Computed values

| Crystal | Symmetry | System | measured | Functional | Remark | Maximum zone-center phonon frequency (no LO-TO splitting) [cm⁻¹] |
|---|---|---|---|---|---|---|
| tetragonal yttrium palladium phosphide (YPd₃P) | No. 107 | - | - | HSE | without LO-TO splitting | 401 |
| rhombohedral Ca-Co-Cu compound Ca₂Co₃Cu | No. 166 | - | - | HSE | without LO-TO splitting | 245 |
| tetragonal CdSiAs₂ | No. 115 | - | - | PET-OMAD-S (machine-learned potential) | without LO-TO splitting | 397 |
| tetragonal Ti-Mn-Fe compound Ti₃MnFe₂ | No. 123 | - | - | PET-OMat-S (machine-learned potential) | without LO-TO splitting | 357 |
| Mg5Y | Cmmm | +3.6% shear strain between [001] and [100] | - | HSE | without LO-TO splitting | 238 |
| MgMoBr6 | R-3 | - | - | r²SCAN | without LO-TO splitting | 236 |
| In2S3 | Imm2 | -1% uniaxial strain along [100] | unstrained In2S3 (beta, I41/amd): highest zone-centre phonon = 368 cm⁻¹ (300 K, Raman) | GGA-PBEsol | without LO-TO splitting | 347 |
| chalcopyrite MgGeP₂ | - | +2% (100) biaxial strain | - | HSE | without LO-TO splitting | 383 |
| orthorhombic Ta-Al-Co compound Ta₂AlCo₅ | No. 21 | uniaxial strain ε = +2.4% along [100] | - | MACE-MPA-0 (machine-learned potential) | without LO-TO splitting | 322 |
| Nb2WTaC4 | Cm | - | - | GGA-PBEsol | without LO-TO splitting | 629 |
| Au2HgSnSSe3 | Cm | on the lattice of Ag2HgSnSSe3 | - | r²SCAN | doubtful: this method may have relaxed the cell to another structure than the given one; without LO-TO splitting | 317 |
| Mg3CdZn2S6 | P3m1 | - | - | GGA-PBEsol | without LO-TO splitting | 398 |
| rhombohedral ordered In₀.₆Al₀.₄As₀.₈Sb₀.₂ | No. 160 | - | - | GFN1-xTB (tight binding) | without LO-TO splitting | 319 |
| orthorhombic Cu₂ZnSiSe₂Te₂ | No. 42 | uniaxial strain ε = -1% along [001] | - | PET-OMAD-S (machine-learned potential) | without LO-TO splitting | 363 |
| orthorhombic Pb₃CdSeTe₃ | No. 38 | - | - | r²SCAN | without LO-TO splitting | 139 |
| WC-type TaC | No. 187 | +3.38% shear, axes [112̄0] and [11̄00] | - | GGA-PBEsol | without LO-TO splitting | 523 |
| BaSrAuP | F-43m | - | - | GGA-PBEsol | without LO-TO splitting | 152 |
| ScBrI2 | C2/m | - | - | r2SCAN+D3(BJ) | without LO-TO splitting | 263 |
| tetragonal Ta-Ni-Al compound TaNi₂Al₃ | No. 123 | - | - | PET-OMat-S (machine-learned potential) | without LO-TO splitting | 342 |
| rocksalt InAs | - | +1% (001) biaxial strain | unstrained InAs (F-43m): highest zone-centre phonon = 215 cm⁻¹ (polycrystal, far-infrared reflectivity) | HSE | without LO-TO splitting | 121 |
| cubic titanium tantalum oxide (Ti₃TaO) | No. 221 | - | - | N12 | without LO-TO splitting | 562 |
| monoclinic SbTe₂ | No. 12 | - | - | PET-OMAD-S+D3(BJ) (machine-learned potential) | without LO-TO splitting | 166 |
| zinc-blende SiGe | F-43m | +0.75% uniaxial strain along [110] | Si0.5Ge0.5 (diamond-type random alloy, Fd-3m): highest zone-centre phonon = 490 cm⁻¹ (film, 300 K, Raman scattering) | r²SCAN | without LO-TO splitting | 414 |
| tetragonal ordered Cs₀.₅Rb₀.₅CdP | No. 99 | -1.6% (001) biaxial strain | - | GGA-PBEsol | without LO-TO splitting | 256 |